{"compound": "RbFeBr4", "space_group": "P4/mmm", "method": "SevenNet-l3i5 (machine-learned potential)", "E_form [eV per atom]": -0.85}
{"compound": "In4P2AsSb", "space_group": "R3m", "method": "PBEsol", "E_form [eV per atom]": -0.13}
{"compound": "FeS", "space_group": "P63/mmc", "method": "r2SCAN", "remark": "doubtful: it includes the strain energy of another functional's geometry", "E_form [eV per atom]": -0.15, "experiment": "FeS (pyrrhotite-α): formation enthalpy -100 kJ/mol (298 K)"}
{"compound": "Ga4PSb3", "space_group": "Cm", "method": "PET-OMAD-S (machine-learned potential)", "E_form [eV per atom]": -0.15}
{"compound": "SnC", "space_group": "P3m1", "method": "PET-OMat-S (machine-learned potential)", "E_form [eV per atom]": 0.76}
{"compound": "orthorhombic HFeSe2", "space_group": "Pnnm", "method": "PET-OMat-S (machine-learned potential)", "E_form [eV per atom]": -0.12}
{"compound": "orthorhombic ordered Mg0.25Cd0.5Zn0.25O", "space_group": "Pmmm", "method": "r2SCAN", "E_form [eV per atom]": -1.64}
{"compound": "monoclinic SnGeSiO6", "space_group": "P2", "method": "PBEsol", "remark": "doubtful: it includes the strain energy of another functional's geometry", "E_form [eV per atom]": -1.75}
{"compound": "monoclinic Y6AlN7", "space_group": "C2/m", "method": "r2SCAN+SOC", "remark": "doubtful: it includes the strain energy of another functional's geometry", "E_form [eV per atom]": -1.75}
{"compound": "hexagonal EuFe2Ga9", "space_group": "P6/mmm", "method": "PBE+U", "E_form [eV per atom]": -0.26}
{"compound": "rhombohedral ordered Zr0.5Ti0.5N", "space_group": "R-3m", "method": "LDA", "remark": "doubtful: it includes the strain energy of another functional's geometry", "E_form [eV per atom]": -2.10}
{"compound": "orthorhombic HfTi2TaSi4", "space_group": "Pmmm", "method": "RPBE", "remark": "doubtful: it includes the strain energy of another functional's geometry", "E_form [eV per atom]": -0.38}
{"compound": "SnGeN2", "space_group": "I-42d", "method": "PBE", "E_form [eV per atom]": 0.38}
{"compound": "Cd3PbTe4", "space_group": "Amm2", "method": "AM05", "E_form [eV per atom]": -0.26}
{"compound": "monoclinic ordered Ga2S1.5Se1.5", "space_group": "P2/m", "method": "PBE+D3(BJ)", "E_form [eV per atom]": -0.54}
{"compound": "orthorhombic RuVO4", "space_group": "Cmmm", "method": "PBEsol", "E_form [eV per atom]": -1.80}
{"compound": "rhombohedral Si5C3Ge2", "space_group": "R3m", "method": "PET-OMAD-S (machine-learned potential)", "E_form [eV per atom]": 0.23}
{"compound": "fluorite-type SiO2", "space_group": "Fm-3m", "method": "RPBE", "remark": "doubtful: it includes the strain energy of another functional's geometry", "E_form [eV per atom]": -1.27, "experiment": "SiO2 (P3221): formation enthalpy -910.6 kJ/mol (298.15 K, CODATA key value)"}
{"compound": "orthorhombic SmFe2Al3", "space_group": "Pbcm", "method": "PBE", "E_form [eV per atom]": -0.17}
{"compound": "rhombohedral Ga5Bi", "space_group": "R-3m", "method": "PBE", "E_form [eV per atom]": 0.07}
{"compound": "Ta4Co2B", "space_group": "Fd-3m", "method": "PBE", "E_form [eV per atom]": -0.28}
{"compound": "Bi2RuAlO6", "space_group": "P4/mmm", "method": "PBEsol", "E_form [eV per atom]": -1.42}
{"compound": "orthorhombic TiWCu6", "space_group": "Pmm2", "method": "r2SCAN", "E_form [eV per atom]": 0.15}
{"compound": "CdZn4S4Te", "space_group": "R3m", "method": "PBE", "E_form [eV per atom]": -0.65}